Computed values

With PET-OMat-S (machine-learned potential), we obtain for ordered Cd₀.₅Zn₀.₅Se [P3m1] a ΔE (vs. P-4m2 phase) of 12.20 meV per atom.
With DFT-PBEsol, we obtain for CdPb₃TeSe₃ [Cm] (at the lattice parameters of Pb₃GeTeSe₃) a mean density of states in a window of roughly ±0.2 eV centred on EF of 0.055 states/eV per atom.
With DFT (LDA), we obtain for Cd6ZnS7 [I-4m2] (-1% biaxial strain in the (110) plane) an electron effective mass of 0.12 m0.
With DFT-PBE, we obtain for InAlO₃ [P6₃/mmc] a calculated band-gap energy of 2.1 eV.
With HSE06@PBE, we obtain for ordered Ge₁.₅Si₁.₅N₄ [P-6] a calculated smallest direct gap of 4.510 eV.
Calculations on ordered Sn₀.₁₂₅Ge₀.₈₇₅ [P-43m] (at the lattice parameters of SnSi₇) with MACE-MPA-0 (machine-learned potential) yield a vL (polycrystal) of 5.202 km/s, a shear sound speed (polycrystalline) of 2.500 km/s and an elastic Debye temperature θD of 297.6 K.
Calculations on SnSi₂O₆ [C222] with DFT-PBEsol yield a frequency of the lowest Γ-point optical mode (negative values denote imaginary frequencies) of -84.22 1/cm, an orientationally averaged electronic relative permittivity εr,∞ of 2.563 and a static refractive index n(0) averaged over directions of 1.601.
Calculations on zinc-blende InP [F-43m] (+2.4% uniaxial strain along [001], other dimensions held) with PBE+D3(BJ) yield a frequency of the lowest Γ-point optical mode (negative values denote imaginary frequencies) of 285.6 1/cm.
With PET-OMat-S (machine-learned potential), we obtain for ordered Ni₂Ge₀.₅Si₀.₅ [P-6m2] a formation energy of -0.4 eV/atom.
With HSE06@PBE, we obtain for Pb₂InTaO₆ (lead indium tantalate) [I4/m] a calculated band-gap energy of 3.4 eV.
Calculations on Tl4CuCrF8 [P4/mmm] with PBE+U yield a calculated lowest unoccupied minus highest occupied band energy on the Brillouin-zone sampling grid (can exceed the band gap, 0 if smaller than 0.1 eV) of 0.00 eV.
With DFT-PBE, we obtain for AgP₂ (silver diphosphide) [P2₁/c] ([001], [010] shear strain component = +4.5%) an avg. NN distance rNN of 2.310 Å, a minimum first-shell distance around Ag of 2.488 Å and a distance from silver to the furthest atom in its first coordination sphere of 2.863 Å.
Experiment gives LaNi5 (P6/mmm) a volume of 14.42 Å³/atom (diffraction). Calculations on CaCu5-type lanthanum pentanickel with LAK (remark: doubtful) yield a volume per atom of 15 A^3/atom.
Calculations on InSnTe₂ [P4/mmm] (ε_biax = -1% in the (001) plane) with DFT (LDA) (remark: doubtful) yield a mean density of states in a window of roughly ±0.2 eV centred on EF of 0.396 states/eV per atom.
With PET-OMat-S (machine-learned potential), we obtain for ZrCoNiSi₂ [I-4m2] a volume per atom of 14 A^3/atom.
Calculations on HfTa3O8 [R-3] (at 3 GPa) with DFT-PBEsol yield a lattice parameter along the a axis of 7.264 Å, a cell length c of 8.409 Å, a theoretical density of 11.01 g/cc, an avg. NN distance rNN of 2.031 Å, a minimum first-shell distance around Ta of 2.009 Å and a distance from tantalum to the furthest atom in its first coordination sphere of 2.097 Å.
In the lab, unstrained KIr4O8 (I4/m) shows a volume of 12.23 Å³/atom (110 K, diffraction). With MACE-MPA-0 (machine-learned potential), we obtain for KIr4O8 [I4/m] (+2% uniaxial strain along [001]) a volume per atom of 13 A^3/atom.
Calculations on Co2Si [Pnma] with DFT (LDA) yield a magnetic moment of 0.0 μ_B/atom.
With revTPSS, we obtain for Zr3Ge3N8 [R3] (remark: doubtful) a hole effective mass (harmonic mean over directions) of 2.089 m0.
Calculations on TiRu₂IrO₈ [Cmm2] with DFT (LDA) yield a formation energy of -1.8 eV/atom.
With HSEsol, we obtain for VOF₃ (vanadium(V) oxyfluoride) [P4₁] a calculated band-gap energy of 5.0 eV.
Calculations on MnFe [Pm-3m] with DFT-PBEsol yield a lattice parameter along the a axis of 2.772 Å, a theoretical density of 8.636 g/cc, an avg. NN distance rNN of 2.401 Å, a minimum first-shell distance around Fe of 2.401 Å and a distance from iron to the furthest atom in its first coordination sphere of 2.401 Å.
With DFT-PBEsol, we obtain for In₄Al₂P₃Sb₂As [Cm] an average of the 4 shortest interatomic distances from the Al site of 2.471 Å.
Calculations on Pt₃TeSSe₄ [Cm] with r2SCAN+D3(BJ) yield a lattice parameter along the a axis of 12.34 Å, a unit cell dimension b of 3.752 Å, a cell length c of 8.412 Å, a theoretical density of 9.137 g/cc, an avg. NN distance rNN of 2.492 Å and a lattice angle β of the conventional cell of 98.14 degrees.
With DFT-PBE, we obtain for an ultrathin sheet of Hf₄PtS₈TeSe (in-plane εxx = εyy = +2.25%) a VBM depth below vacuum of 5.3 eV.
With DFT-PBEsol, we obtain for Ba₃Ti₂O₇ [Fmm2] a lattice parameter along the a axis of 5.642 Å, a unit cell dimension b of 21.11 Å, a cell length c of 5.649 Å, a theoretical density of 6.119 g/cc, an avg. NN distance rNN of 2.132 Å and a minimum first-shell distance around Ti of 1.914 Å.
Calculations on Hf₆NbC₄N₃ [R3m] with DFT (r2SCAN) yield a volume per atom of 12 A^3/atom.
When InN (F-43m) is measured, the highest zone-centre phonon is 457 cm⁻¹ (film, Raman scattering). With GFN1-xTB (tight binding), we obtain for B1 indium(III) nitride (remark: without LO-TO splitting) an ω_max(Γ) of 256 1/cm.
With DFT-PBEsol, we obtain for AuBi₃ [Pm-3m] a theoretical density of 12.74 g/cc, an avg. NN distance rNN of 3.361 Å, a lattice parameter along the a axis of 4.753 Å and a min. NN distance for Au of 3.361 Å.
Measurements on ZnO (F-43m) find a = 4.47 Å (zinc-blende). Measurements on ZnO (hexagonal, P63mc) find a density of 5606 kg/m³ (293 K). With DFT-PBE, we obtain for ZnO [F-43m] a theoretical density of 5.484 g/cc, an avg. NN distance rNN of 2.000 Å, a lattice parameter along the a axis of 4.619 Å and an average of the 4 shortest interatomic distances from the O site of 2.000 Å.
Calculations on Y₂Ga₅N₇ [R-3m] with DFT-PBEsol yield an electron effective mass of 0.27 m0.
Calculations on LiLu₂Pt [Fm-3m] (uniaxial strain ε = +1.6% along [001]) with DFT (LDA) yield a calculated band-gap energy of 0.0 eV.